Calculated properties

DFT (r2SCAN) gives GaSiO2 [P1] an atomic volume of 16.5 Å3/atom.

DFT (r2SCAN) predicts that WC [I41md] has an atomic volume of 10.4 Å3/atom. When WC (P-6m2) is measured, the volume is 10.38 Å³/atom (300 K, diffraction).

DFT (r2SCAN) predicts that antiperovskite TlSc3C has an atomic volume of 18.7 Å3/atom.

r²SCAN+U predicts that NiCu3O4 [P-1] has an atomic volume of 9.8 Å3/atom.

r²SCAN+rVV10 gives ZrNiSe5 [P2_1/m] an atomic volume of 22.1 Å3/atom.

DFT (r2SCAN) predicts that Pt4Ni3 [I4/mmm] has an atomic volume of 13.4 Å3/atom.

DFT (r2SCAN) predicts that chalcopyrite MgGeSb2 has an atomic volume of 31.4 Å3/atom.

DFT (r2SCAN) predicts that SnRhIn6Cu8O16 [P-1] has an atomic volume of 13.5 Å3/atom.

r²SCAN+rVV10 gives SnAlMn4WTa [R3m] an atomic volume of 15.2 Å3/atom.

r²SCAN+rVV10 predicts that Er2Cs3Br3Cl6 [P-3m1] has an atomic volume of 33.1 Å3/atom.

DFT (r2SCAN) gives W16Ti12C19 [R3m] an atomic volume of 11.4 Å3/atom.

r²SCAN+rVV10 gives Cu3As2 [C2/m] an atomic volume of 15.8 Å3/atom.

r²SCAN+rVV10 gives Bi2TeSe5 [R-3m] an atomic volume of 28.3 Å3/atom.

r²SCAN+rVV10 predicts that GaSb3O6 [P-1] has an atomic volume of 16.6 Å3/atom.

r²SCAN+rVV10 gives In4NiC2 [P-3] an atomic volume of 18.8 Å3/atom.

r²SCAN+U predicts that Ru3CuO8 [Cmmm] has an atomic volume of 10.4 Å3/atom.